First-principles data

Experiment gives WSe2 (P63/mmc) a refractive index of 4.5 (at 589 nm, only one index listed). We ran r2SCAN+D3(BJ) on 2H-WSe2 (space group P63/mmc) and found that its orientationally averaged electronic relative permittivity εr,∞ is 11.82 and its long-wavelength index of refraction (isotropic average) is 3.438.
In experiments on AgCl (Fm-3m), the electronic permittivity is 4.01 (NaCl type) and the refractive index is 2.071 (chlorargyrite, at 589 nm). We ran BLYP on rock-salt AgCl (space group Fm-3m) and found that its orientationally averaged electronic relative permittivity εr,∞ is 4.657, its long-wavelength index of refraction (isotropic average) is 2.158 and its signed birefringence (nε − nω) is 0.000.
We ran GGA-PBEsol on In2IBr (space group Amm2) (SL with (m, n) = (1, 1)) (remark: doubtful) and found that its orientationally averaged electronic relative permittivity εr,∞ is 10.31 and its long-wavelength index of refraction (isotropic average) is 3.211.
We ran GGA-PBEsol on KNaH2O2 (space group Pm) and found that its orientationally averaged electronic relative permittivity εr,∞ is 2.405.
We ran GGA-PBEsol on RbNaH2O2 (space group Pm) and found that its orientationally averaged electronic relative permittivity εr,∞ is 2.332.
In experiments on Al0.5Ga0.5N (alloy, P63mc), the electronic permittivity is 4.4 (film, in the basal plane, infrared ellipsometry). When AlGaN2 (space group P3m1) (SL with (m, n) = (1, 1)) is calculated with GGA-PBEsol, the orientationally averaged electronic relative permittivity εr,∞ is 5.127, the long-wavelength index of refraction (isotropic average) is 2.264 and the signed birefringence (nε − nω) is 0.038.
Measurements on InBr (Cmcm) find an electronic permittivity of 6.5. We ran GGA-PBEsol on indium(I) bromide (space group Cmcm) (remark: doubtful) and found that its orientationally averaged electronic relative permittivity εr,∞ is 8.883 and its long-wavelength index of refraction (isotropic average) is 2.981.
When LaTeF (space group P6_3mc) is calculated with GGA-PBEsol, the orientationally averaged electronic relative permittivity εr,∞ is 6.549 and the long-wavelength index of refraction (isotropic average) is 2.559.
We ran GGA-PBEsol on NaAgCl2 (space group Pmmn) (SL with (m, n) = (2, 2)) and found that its orientationally averaged electronic relative permittivity εr,∞ is 3.708 and its long-wavelength index of refraction (isotropic average) is 1.926.
We ran GGA-PBEsol on trigonal magnesium arsenide (remark: doubtful) and found that its orientationally averaged electronic relative permittivity εr,∞ is 11.11 and its long-wavelength index of refraction (isotropic average) is 3.333.
When MoWS2Se2 (space group P-6m2) (1 + 1 superlattice) is calculated with PBE+D3(BJ) (remark: doubtful), the orientationally averaged electronic relative permittivity εr,∞ is 13.32 and the long-wavelength index of refraction (isotropic average) is 3.649.
As measured, FeS2 (Pa-3) has an electronic permittivity of 21.32 (infrared reflectivity oscillator fit) and a refractive index of 3.07. When orthorhombic iron disulfide is calculated with GGA-PBEsol (remark: doubtful), the orientationally averaged electronic relative permittivity εr,∞ is 20.18 and the long-wavelength index of refraction (isotropic average) is 4.492.
We ran PBE+D3(BJ) on WSeS (space group P-6m2) (2 + 2 superlattice) (remark: doubtful) and found that its orientationally averaged electronic relative permittivity εr,∞ is 12.55 and its long-wavelength index of refraction (isotropic average) is 3.542.